Calculated properties

the (112̄0) trigonal Cd₂MgS₃ surface in P3m1, trigonal (4.1 Å thick film) was studied in HSE06@PBE, where its calculated band gap equals 3.49 eV.

Within PBE+D3(BJ), a 2D slab of rhombohedral WSTe in R3m, rhombohedral (1L) is found to have a mean electron mass of 0.62 m_e.

Within PBE, the (11-20) surface of Hf3N2 in R3m (4.8 Å film) is found to have a surface energy of 2.21 J/m2.

Within PBEsol, the (11-20) surface of LaCu2 in P6/mmm (10.7 Å film) is found to have a work function of 3.47 eV.

monoclinic MoAg in P2₁/m, monoclinic was studied in PBEsol, where its volume equals 16.0 Å³/atom.

monoclinic Fe₂GaN in P2₁, monoclinic was studied in PBE, where its density of states within about 0.2 eV of the Fermi level equals 0.571 states/eV per atom, its spin polarisation near the Fermi level equals -58.26 % and its largest spin moment on one atom equals 1.741 μB.

Within r2SCAN, the (110) surface of Heusler TiCo2Sn in Fm-3m (6.4 Å film) (remark: doubtful) is found to have a work function of 4.39 eV.

Within PBE, cubic MnZn in Pm3̄m, cubic (remark: not the ground state; doubtful) is found to have a spin polarisation near the Fermi level of -32.84 %.

The point defect W_Ti in cubic ZnTiIr₂ in Fm3̄m, cubic (25% W doping) was studied in PBE, where its lattice constant a equals 6.152 Å, its mean distance from the doped site to its 8 nearest neighbours equals 2.662 Å and its change in volume per atom equals 1.268 %.

B substituting for C (next to 3 Si and 1 Sn) in Sn2Si3C4Ge in P3m1 (1 in 16) was studied in PBE, where its density of states within about 0.4 eV of the Fermi level equals 0.066 states/eV per atom.

Within r2SCAN, the (10-10) surface of HfNi2Sb in P63/mmc (10.8 Å film) is found to have a work function of 3.77 eV.

Ti substituting for In in AlIn3As4 in P-43m (1 in 12) was studied in PBE, where its net spin moment of the cell equals 0.926 μB and its largest spin moment on one atom equals 0.964 μB.

Within rev-vdW-DF2, CdI2-type iron(II) iodide is found to have a density of states within about 0.4 eV of the Fermi level of 1.031 states/eV per atom and a largest spin moment on one atom of 3.339 μB. Experimentally, it has an ordered moment of 3.7 μB (for Fe).

3R-MoSSe was studied in HSE06, where its calculated band gap equals 1.18 eV. Experiment gives MoSSe (Janus 1H monolayer, P3m1) an optical gap of 1.75 eV (monolayer, 77 K, photoluminescence).

The neutral point defect V_Mg in orthorhombic MgZn₂Te₃ in Imm2, orthorhombic (30-atom supercell, referenced to the pure elements) was studied in r2SCAN+rVV10 (remark: doubtful), where its defect formation energy equals 3.75 eV.

The (100) surface of Cd2SSe in Pmn21 (4.2 Å film) was studied in PBEsol, where its calculated smallest direct gap equals 1.983 eV.